Computed values

crystal  symmetry  case  method  average volume per atom [Å3/atom]  measured
AuAsS₂  Pm  -  HSE06+D3  24.8  -
Zr₄GeC₂As  P-6m2  -  PET-OMAD-S (machine-learned potential)  16.1  -
Mg2GeSiP4  I-4  -  r²SCAN  21.4  -
Ti5WZn2  I4/mmm  -  GGA-PBEsol  15.5  -
HfMo3Zr2C2N4  Amm2  -  r²SCAN  11.3  -
SrZn₂O₃  Immm  -  r²SCAN  12.4  -
RhAl₇  P4/mmm  -  vdW-DF  16.0  -
Sr₃NF₃  Pm-3m  -  GGA-PBEsol  19.1  -
Hg₃SSe₂  P3m1  at p = 8 GPa  HSE  25.2  -
AuCuGa  P3m1  -  HSE  15.3  -
Ti₃ZnAl₂  Cmmm  -  r²SCAN  15.8  -
RhAg  Pm-3m  -  HSE  15.7  -
Ca₂SbI  R-3m  -  HSE  35.2  -
Y₄Sn₂N  I4/mmm  -  GGA-PBEsol  24.3  -
RbK₂H₂F  I4/mmm  -0.75% (001) biaxial strain  PET-MAD-S 1.6 (machine-learned potential)  21.9  -
Zr₃Zn  Pm-3m  -  LDA  19.2  -
Si5C3Ge2  Imm2  -  SevenNet-l3i5 (machine-learned potential)  13.9  -
LiLuC2O6  R-3  +2.4% uniaxial strain along [0001]  GGA-PBEsol  10.6  -
zinc telluride  P6₄22  +2.25% [0001] uniaxial strain  LDA  24.9  unstrained ZnTe (F-43m): volume = 28.22 Å³/atom (diffraction)
HfNH  F-43m  -  AM05  10.0  -
aluminium niobate  C2/c  -  PET-OMat-S (machine-learned potential)  10.0  -
Sc₃LiAl₂  P4/mmm  -  GGA-PBEsol  19.4  -
TiRuFeGe  F-43m  -  WC  12.8  -
MoHgInF₆  P312  -  HISS  23.4  -